First-principles data

| compound | space group | case | theory | remark | result | experiment |
|---|---|---|---|---|---|---|
| ZnMn6GeC2 | P4/mmm | - | PW91 | - | magnetic moment 0.9 μB/atom | - |
| Sc2AlBi3 | P-6m2 | - | GGA-PBEsol | doubtful: it includes the strain energy of another functional's geometry | E_f -0.3 eV per atom | - |
| Sr2NaO6Br | Fm-3m | - | MACE-MPA-0 (machine-learned potential) | - | aggregate compressional wave velocity VP 5.742 km s⁻¹; polycrystalline transverse sound velocity 3.231 km s⁻¹; elastic Debye temperature θD 457.5 K | - |
| Al16Hf3Sr3 | C2/m | (001)-plane biaxial strain: -1% | GGA-PBE | doubtful | ΔE vs. the undeformed cell 1.896 meV/atom | - |
| GaAl2As3 | P3m1 | +2.4% biaxial strain in the (0001) plane | HSE06 hybrid DFT | - | theoretical Eg (direct) 1.425 eV | - |
| B2 PdAl | - | - | MEAM (force field) | without LO-TO splitting | ω_max(Γ) 258 cm-1 | - |
| t-zirconium oxide | - | (001)-plane biaxial strain: +3% | GGA-PBE | - | lowest zone-center optical phonon frequency (negative if imaginary) -62.72 cm-1; one-third of the trace of the high-frequency dielectric tensor 5.566; directionally averaged long-wavelength refractive index 2.359; optical anisotropy Δn (ne − no) -0.233 | ZrO2 (tetragonal, P42/nmc): refractive index = 2.05 (film, visible region, approximate); unstrained ZrO2 (baddeleyite, P21/c): size of the birefringence = 0.07 (single crystal, at 589 nm); unstrained ZrO2 (tetragonal, P42/nmc): electronic permittivity = 4.9 (orientation average) |
| NaCl-type barium monotelluride | - | - | PET-OMat-S (machine-learned potential) | - | cell volume per atom 45 Å³ per atom | volume = 42.62 Å³/atom (diffraction) |
| Zr4S5Se3 | Pm | - | PBE+D3(BJ) | - | orientationally averaged effective hole mass (harmonic average) 0.382 m0 | - |
| fluorite-type copper dialuminide | - | - | WC | - | average DOS within approximately ±0.2 eV of the Fermi level 0.283 states/eV per atom; average Fermi velocity 11.38 10⁵ m/s | - |
| AuInO2 | P3m1 | - | MACE-MPA-0 (machine-learned potential) | - | lowest zone-center optical phonon frequency (negative if imaginary) 37.32 cm-1 | - |
| titanium(III) nitride | - | (001)-plane biaxial strain: +0.75% | r2SCAN meta-GGA | - | cell volume per atom 10 Å³ per atom | unstrained TiN (Fm-3m): volume = 9.49 Å³/atom (diffraction) |